KSnSb (P63mc); HSE06@PBE; computed lowest direct band-gap energy E$_{dir}$ 0.495 eV
orthorhombic MgZnO$_{2}$ (Pmmn); SevenNet-l3i5 (machine-learned potential); formation energy -2.00 eV per atom
rhombohedral In$_{6}$Al$_{2}$Sb$_{3}$As$_{5}$ (R3m); r2SCAN meta-GGA; unit-cell edge length a 4.368 angstrom; c-axis lattice parameter 85.72 angstrom; ρ 5.214 g/cc; average distance from each atom to its closest neighbor 2.635 angstrom; minimum first-shell distance around In 2.634 angstrom; maximum first-shell bond length around indium 2.829 angstrom
Sc2MnTiO6 (R3); DFT (PBEsol); computed energy band gap 1.06 eV
CsSrSb (P63/mmc); DFT-LDA; average volume per atom 35.9 Å³ per atom
tetragonal CoPt$_{12}$Pd$_{3}$ (P4/mmm); PBEsol+DMFT; max. long-lived d moment (PM state) 1.816 μB; largest instantaneous d-shell magnetic moment 2.019 μB
monoclinic Nb$_{6}$W (C2/m); DFT (PBEsol); average DOS within approximately ±0.2 eV of the Fermi level 1.220 states/eV per atom
tetragonal FeCo$_{8}$ (I4/mmm); SOGGA; average volume per atom 10.4 Å³ per atom
orthorhombic IrIn$_{2}$BiO$_{8}$ (Cmmm), (001) biaxial strain, ε$_{∥}$ = +1.6%, ε$_{⊥}$ = 0; HSE06 hybrid DFT; maximum site-projected spin moment 1.215 μB
ZnGa2Se4 (Fd-3m), -4.5% uniaxial strain along [110], other dimensions held; r2SCAN meta-GGA; strain-induced change in total energy 19.84 meV atom⁻¹; uniaxial tensile stress (negative in compression) -6.668 GPa
tetragonal Ba$_{2}$CoPtN (P4/mmm), at 4 gigapascals; PBEsol+DMFT; max. long-lived d moment (PM state) 1.650 μB; largest instantaneous d-shell magnetic moment 1.971 μB
triclinic C$_{7}$H$_{7}$IN$_{2}$S (P$\bar{1}$), at 2 gigapascals; rVV10; electron effective mass m* 2.48 m0
cubic Sc$_{2}$PdCu (Fm$\bar{3}$m); DFT (PBEsol); average DOS within approximately ±0.2 eV of the Fermi level 0.731 states/eV per atom; average electron speed at the Fermi level 4.900 10⁵ m/s; polycrystalline Poisson's ratio ν (Hill average) 0.335; longitudinal acoustic velocity (polycrystalline average) 5.124 km s⁻¹; v$_{t}$ (polycrystal) 2.553 km s⁻¹; Debye temperature from elastic constants 331.4 K
Sc2TiO5 (Cmcm); HSE06 hybrid DFT; computed lowest direct band-gap energy E$_{dir}$ 4.975 eV
InLaGe2O7 (C2/m); r2SCAN meta-GGA; photon energy at which the absorption coefficient reaches 10 μm⁻¹ 4.849 eV; R at 589 nm 9.845 %; refractive index at a wavelength of 589 nm 1.914; k (589 nm) 0.000; refractive index at a wavelength of 193 nm 2.297; k (193 nm) 0.524
tetragonal Eu$_{4}$GeSTe$_{4}$ (I4mm); SevenNet-0 (machine-learned potential) (remark: without LO-TO splitting); top zone-centre optical mode 148 cm-1
Sr2PtCoSi2 (P-4m2), +0.8% biaxial strain in the (001) plane; r2SCAN meta-GGA; relative change in the (001) interplanar spacing -1.175 %
cubic Ag$_{7}$Pb (Fm$\bar{3}$m); DFT (PBEsol); formation energy 0.06 eV per atom
orthorhombic MnNi$_{5}$Ga$_{6}$ (Immm); DFT (PBEsol) (remark: not the ground state); average volume per atom 12.0 Å³ per atom
hexagonal Lu3CuSnSe7 (P6_3); MACE-MPA-0 (machine-learned potential) (remark: doubtful); average volume per atom 23.7 Å³ per atom
tetragonal dibarium ferrite (P4/mmm), moments aligned ↑↑↓↓; DFT (PBEsol) (remark: doubtful); ΔE vs. the FM-start solution -3.588 meV per Fe atom
monoclinic C$_{6}$H$_{3}$Cl$_{3}$ (C2/c); r2SCAN+rVV10; average volume per atom 14.2 Å³ per atom
HfTiSnS6 (Cm); TM; directionally averaged hole effective mass (harmonic mean) 0.920 m0
orthorhombic Zr$_{3}$Mo$_{13}$ (Amm2); PET-MAD-S 1.6 (machine-learned potential); average volume per atom 16.7 Å³ per atom
2H-barium nickel trioxide (P6$_{3}$/mmc), (0001)-plane biaxial strain: +1%; HSE06 hybrid DFT; average volume per atom 13.4 Å³ per atom; vs experimental value: unstrained BaNiO3 (P63/mmc): volume = 13.20 Å³/atom (diffraction)
rhombohedral Au$_{4}$AgCuAl$_{2}$ (R$\bar{3}$m), sheared by +4.5% between the [11$\bar{2}$0] and [1$\bar{1}$00] axes; r2SCAN meta-GGA; average DOS within approximately ±0.2 eV of the Fermi level 0.247 states/eV per atom; strain-induced change in total energy 4.329 meV atom⁻¹; σ$_{shear}$ 1.894 GPa
orthorhombic AlMnSb$_{2}$O$_{8}$ (Cmmm), lattice parameters set to CrMnSb$_{2}$O$_{8}$ values; HSE06 hybrid DFT; maximum site-projected spin moment 3.814 μB
MnB (Cmcm), -1.6% biaxial strain in the (010) plane; vdW-DF2; net magnetic moment μ 0.70 Bohr magnetons per atom; vs experimental value: unstrained MnB (Cmcm): saturation moment per atom = 0.77 μB (10 K, vibrating-sample magnetometry)
hexagonal Mg$_{3}$La$_{3}$Pt$_{2}$Pd (P$\bar{6}$2m), (0001)-plane biaxial strain: +1%; PET-OMat-S (machine-learned potential); strain-induced change in total energy 0.945 meV atom⁻¹; average in-plane stress (tensile positive) 0.630 GPa
tetragonal Fe$_{2}$TeSe$_{6}$ (P4$_{2}$/mnm); optB88-vdW; net magnetic moment μ 0.51 Bohr magnetons per atom
trigonal TiMn$_{2}$Se$_{6}$ (P$\bar{3}$m1), at 4 gigapascals; r2SCAN+rVV10; ΔV/V$_{0}$ -8.588 %
TaW6Cu (P4/mmm); r2SCAN+rVV10; average DOS within approximately ±0.2 eV of the Fermi level 0.539 states/eV per atom